Compound  Symmetry  System  Theory  Remark  Result  expt.
w-AlN  -  +1.6% uniaxial strain along [0001]  DFT (LDA)  -  average electron effective mass 0.31 m_0  -
WTeO6  -  two-dimensional (2D) nanosheet  DFT-PBEsol  doubtful  average DOS within approximately ±0.2 eV of the Fermi level 0.221 states/eV per atom  -
tetragonal RuSn2  I4/mcm, No. 140  at 15 GPa  WC  -  average DOS within approximately ±0.2 eV of the Fermi level 0.581 states/eV per atom  -
tetragonal Y2PtZn  P4/mmm, No. 123  -  DFT-r2SCAN  -  ΔE_f -0.87 eV per atom  -
cubic Sr4Sn3  I-43d, No. 220  -  DFT-PBE  -  mass density 4.483 g/cm³; average nearest-neighbour interatomic distance 3.417 Å; lattice parameter a 10.15 Å; mean distance between the tin site and the 8 closest atoms 3.517 Å  -
CdSnHg2Se4  Pmmm  -  DFT-PBEsol  -  ΔE_f -0.30 eV per atom  -
monoclinic Hf3Zr2C2N3  Cm, No. 8  -  PET-OMAD-S (machine-learned potential)  -  volume per atom 11.9 Å3/atom  -
rock-salt BaSe  Fm-3m, No. 225  at 1 GPa  DFT-PBEsol  -  melting point 2261 K  BaSe (Fm-3m) at ambient pressure: melting point 2053 K
orthorhombic WMo3S8  Imm2, No. 44  -2% biaxial strain in the (010) plane  PBE+D3(BJ)  -  volume per atom 16.7 Å3/atom  -
tetragonal BaFe2HfO6  P4/mmm, No. 123  -  DFT-PBEsol  -  ΔE_f -2.04 eV per atom  -
hexagonal IrCu  P-6m2, No. 187  -2.25% uniaxial strain along [1-100], other dimensions held  DFT-PBEsol  -  average nearest-neighbour interatomic distance 2.610 Å; shortest Cu nearest-neighbour distance 2.610 Å; maximum first-shell bond length around copper 2.655 Å  -
tetragonal YFe4Al8  I4/mmm, No. 139  -  DFT-PBE  -  maximum local spin moment 1.470 μ_B  -
orthorhombic YScGaN3  Imm2, No. 44  -  DFT-PBEsol  -  lattice parameter a 3.196 Å; b 4.663 Å; cell parameter along the c axis 9.493 Å; mass density 5.766 g/cm³; average nearest-neighbour interatomic distance 2.193 Å; shortest Y nearest-neighbour distance 2.299 Å  -
rhombohedral AuSbTe2  R3m, No. 160  -4.5% biaxial strain in the (11-20) plane  PBE+D3  -  calculated E_gap 0.00 eV  -
B1 KCl  -  -  GW (G₀W₀@PBE)  -  calculated E_gap 8.18 eV  band gap 8.4 eV (direct)
NbRu  P4/mmm  -0.5% uniaxial strain along [110]  SevenNet-0 (machine-learned potential)  -  volume per atom 16.2 Å3/atom  unstrained NbRu (P4/mmm): volume 15.88 Å³/atom (diffraction)
D022 ZrAl3  I4/mmm  -  DFT-PBE  -  mass density 4.041 g/cm³; average nearest-neighbour interatomic distance 2.801 Å; lattice parameter a 3.961 Å; cell parameter along the c axis 9.020 Å; mean distance between the aluminum site and the 12 closest atoms 2.934 Å  ZrAl3 (tetragonal, I4/mmm): density 4.1 g/cm³
rhombohedral PbMgI4  R-3m, No. 166  -  DFT-r2SCAN  -  m_h* (harmonic average over directions) 0.954 m_0  -
Ta2CN  P-6m2  -  SevenNet-0 (machine-learned potential)  -  volume per atom 11.3 Å3/atom  -
monoclinic ZrCl4  P2/c, No. 13  -2.4% uniaxial strain along [100]  PET-MAD-S 1.6+D3(BJ) (machine-learned potential)  -  E(ε) − E(0) 0.868 meV atom⁻¹; uniaxial stress (+ tensile, − compressive) -0.356 GPa  -
rhombohedral Y3AlN4  R-3m, No. 166  -  MACE-MPA-0 (machine-learned potential)  -  volume per atom 13.2 Å3/atom  -
orthorhombic SnSiO4  F222, No. 22  -1% biaxial strain in the (001) plane  DFT-PBE  doubtful  m_h* (harmonic average over directions) 2.721 m_0  -
trigonal Hf2SSe3  P-3m1, No. 164  -  DFT (LDA)  doubtful: the gap is so narrow that the bands may be crossed or inverted  calculated lowest direct band-gap energy E_dir 1.066 eV  Hf2SSe3 (alloy, P-3m1): band gap 1.35 eV (300 K, optical absorption edge)
MgRuAs2  R3m  -  DFT-PBE  -  ΔE_f 0.06 eV per atom  -